| compound | space group | system | functional | calculated bandgap energy [eV] | measured |
|---|---|---|---|---|---|
| Ca(OH)I | Pnma | - | an optimally tuned hybrid with spin-orbit coupling | 6.41 | - |
| La2O2Te | I4/mmm | - | an optimally tuned hybrid with spin-orbit coupling | 3.02 | - |
| YBi2O4F | P4/mmm | - | HSE06+D3 | 2.31 | - |
| WMoO6 | Pmn21 | - | HSE06 | 2.65 | - |
| Na2Sn2Se3 | P-3m1 | - | HSE06 | 0.88 | - |
| TlTcO4 | I4_1/a | - | r²SCAN | 2.52 | - |
| Rb3ZnH5 | I4/mcm | - | r²SCAN | 3.73 | - |
| GaAlS3 | R-3m | - | an optimally tuned hybrid with spin-orbit coupling | 3.33 | - |
| ZnNiSb2F16 | P-1 | - | HSE06 | 3.11 | - |
| Rb4CuCl5 | C2/m | - | DD-r²SCANH with spin-orbit coupling | 7.59 | - |
| Bi2HgTiO6 | R3 | - | r²SCAN+rVV10 | 2.48 | - |
| MoAlB MAB phase | Cmcm | - | GGA-PBE | 0.00 | band gap 0 eV (a metal, no gap) |
| TaOF3 | Immm | - | r²SCAN | 3.41 | - |
| CsMgH3 | R-3m | - | HSE06 | 3.68 | - |
| LuYTe3 | R-3 | - | HSE06 | 1.56 | - |
| YPt3 | P6_3/mmc | spin polarization neglected | r²SCAN | 0.00 | - |